First-principles data

formula, symmetry, case, method, remark, result, measured
RbZnAuS2, "Cmme, orthorhombic", -, hybrid DFT (HSE06), -, calculated electronic band gap 2.82 eV, -
Hf2TiPt9, "P-3m1, trigonal", -, MS-B86bl, -, D(E) averaged from about 0.4 eV below to about 0.4 eV above EF 0.386 states/eV per atom, -
hexagonal InFeO3, "P63/mmc, hexagonal", at 3 GPa, MACE-MPA-0 (machine-learned potential), not the ground state, lowest zone-centre optic mode frequency (negative when imaginary) 75.04 cm^-1, -
Pd9InSb2, "P-3m1, trigonal", lattice parameters set to Ni9InSb2 values, r2SCAN+rVV10, -, D(E) averaged from about 0.4 eV below to about 0.4 eV above EF 0.216 states/eV per atom, -
GaAl2BN4, I-42m, -, rMS-RPBEl, -, E_form -0.86 eV/atom, -
P2Se, "P21/m, monoclinic", -, rVV10, -, volume 22.4 A^3/atom, -
GaAl3Sb3As, Pmm2, -1.5% biaxial strain in the (100) plane, DFT (PBEsol), -, volume 26.9 A^3/atom, -
YScTi, "I4mm, tetragonal", -, DFT (PBEsol), without LO-TO splitting, maximum zone-center phonon frequency (no LO-TO splitting) 217 cm^-1, -
CsNa2RhCl6, R-3, -, DFT (PBEsol), without LO-TO splitting, maximum zone-center phonon frequency (no LO-TO splitting) 321 cm^-1, -
CsLaPbF6, "P3, trigonal", -, DFT (r2SCAN), doubtful, conduction-band effective mass 1.70 m0, -
Ga2NP, "P3m1, trigonal", -, CAM-B3LYP, -, calculated electronic band gap 2.45 eV, -
SnGeO4, "I-4m2, tetragonal", -, AM05, -, calculated direct band gap 1.996 eV, -
Cu3SbSe4, "P-43m, cubic", -, DFT (PBEsol), -, E_form -0.16 eV/atom, "Cu3SbSe4 (I-42m): formation enthalpy -178.6 kJ/mol (powder, 298 K, EMF)"
Na4Ni5Pd, "Cm, monoclinic", -, DFT (PBEsol), -, net magnetization 0.19 Bohr magnetons per atom, -
CdSrICl3, "R3m, rhombohedral", -, DFT (PBEsol), -, E_form -1.60 eV/atom, -
ThCr2Si2-type LaNi2As2, -, -, DFT (PBEsol), -, volume 16.7 A^3/atom, -